Measurements on unstrained CsI (Pm-3m) find a volume of 47.62 Å³/atom (diffraction). When NaCl-type CsI ((001) plane strained biaxially by -1.5%) is calculated with PBE+D3(BJ), the V/N is 55.9 Å³ per atom. We ran PBEsol on NiAs-type BiNi in P6_3/mmc ((11-20) plane strained biaxially by +0.8%) and found that its V/N is 19.0 Å³ per atom. We ran LDA on γ-CMo in P-6m2 and found that its V/N is 9.9 Å³ per atom. When CPb2Si in Cm is calculated with MACE-MPA-0 (machine-learned potential), the V/N is 22.5 Å³ per atom. When Fe3CoMn3 in Cm (-1% biaxial strain in the (100) plane) is calculated with r2SCAN (remark: doubtful), the V/N is 10.0 Å³ per atom. Experiment gives Fe4N (P-43m) a volume of 10.89 Å³/atom (diffraction). We ran rSCAN on Fe4N in Pm-3m (remark: doubtful) and found that its V/N is 10.9 Å³ per atom. When Cd2ZnS2Se in I-4m2 (+1% biaxial strain in the (001) plane) is calculated with r2SCAN, the V/N is 24.4 Å³ per atom. Measurements on unstrained CSi (27-layer polytype, R3m) find a volume of 10.34 Å³/atom (diffraction). We ran Vashishta (force field) on 27R-CSi in R3m ((0001) plane strained biaxially by -0.5%) and found that its V/N is 10.2 Å³ per atom. We ran LAK on Al2GaInN4 in Cm and found that its V/N is 12.2 Å³ per atom. When SnGeSeTe in Pmn21 is calculated with rev-vdW-DF2, the V/N is 27.8 Å³ per atom. When ordered Sn0.5Si0.5O2 in R-3m (under 2 GPa) is calculated with rigid-ion Morse (force field), the V/N is 22.1 Å³ per atom. When Co3Fe2Ni3 in P-4m2 is calculated with EAM (force field), the V/N is 11.2 Å³ per atom. We ran PET-OMat-S+D3(BJ) (machine-learned potential) on K3Nb2O9Ta in Cmmm and found that its V/N is 13.0 Å³ per atom. We ran PET-OMAD-S (machine-learned potential) on ordered Pt2Ge1.5Si1.5 in P-6m2 (+1% uniaxial deformation along [11-20]) and found that its V/N is 16.7 Å³ per atom. Experimentally, Y2O3 (Ia-3) has a volume of 15.07 Å³/atom (298 K, diffraction). We ran LDA on Y2O3 in R-3c and found that its V/N is 13.8 Å³ per atom. We ran r2SCAN on N4Ta2VZr in Cmmm (under 3 GPa) and found that its V/N is 10.4 Å³ per atom. We ran PBE on AlGaNP in P3m1 and found that its V/N is 15.7 Å³ per atom. We ran PBE on Co6Mn3SbZn2 in P-3m1 and found that its V/N is 12.2 Å³ per atom. We ran SevenNet-l3i5 (machine-learned potential) on Cd2GaNbO6 in P4/mmm and found that its V/N is 12.5 Å³ per atom. When O6Pb2TiZr in P4/mmm is calculated with SevenNet-l3i5 (machine-learned potential), the V/N is 13.8 Å³ per atom. When Li6S4Zn in P6_3mc is calculated with PBEsol, the V/N is 16.0 Å³ per atom. When CdMg4S4Te in R3m ((0001) plane strained biaxially by +1%) is calculated with PET-OMAD-S+D3(BJ) (machine-learned potential), the V/N is 24.2 Å³ per atom. We ran PBEsol on Co2NiPtSi8 in C2/m and found that its V/N is 13.4 Å³ per atom. In the lab, unstrained ZnSO4 (Pnma) shows a volume of 11.55 Å³/atom (diffraction). When ZnSO4 in Pnma (-2% biaxial strain in the (100) plane) is calculated with PET-MAD-S 1.6 (machine-learned potential), the V/N is 11.1 Å³ per atom. We ran PET-MAD-S 1.6 (machine-learned potential) on N5Nb2Ti3 in R-3m ((10-10) plane strained biaxially by -1.2%) and found that its V/N is 9.9 Å³ per atom. In the lab, MnNi3 (Pm-3m) shows a volume of 11.60 Å³/atom (diffraction). When Cu3Au-type MnNi3 is calculated with PET-OMat-S (machine-learned potential), the V/N is 11.2 Å³ per atom. We ran Stillinger-Weber (force field) on ordered Cd0.875Zn0.125S in P3m1 and found that its V/N is 24.1 Å³ per atom. We ran LDA on Pb3AsPO8 in R3m and found that its V/N is 13.4 Å³ per atom. When LaNaO6Zr2 in Imm2 is calculated with MACE-MPA-0+D3(BJ) (machine-learned potential), the V/N is 13.6 Å³ per atom. As measured, unstrained ScN (Fm-3m) has a volume of 10.94 Å³/atom (diffraction). We ran SCAN on rock-salt ScN in Fm-3m (-1.2% uniaxial strain along [110]) and found that its V/N is 11.3 Å³ per atom. We ran PET-OMAD-S (machine-learned potential) on S6Sn3Te2Zr in Cm ((001) plane strained biaxially by +1.2%) and found that its V/N is 26.0 Å³ per atom. We ran MACE-MPA-0 (machine-learned potential) on F4FeKNa in Fmm2 and found that its V/N is 16.0 Å³ per atom.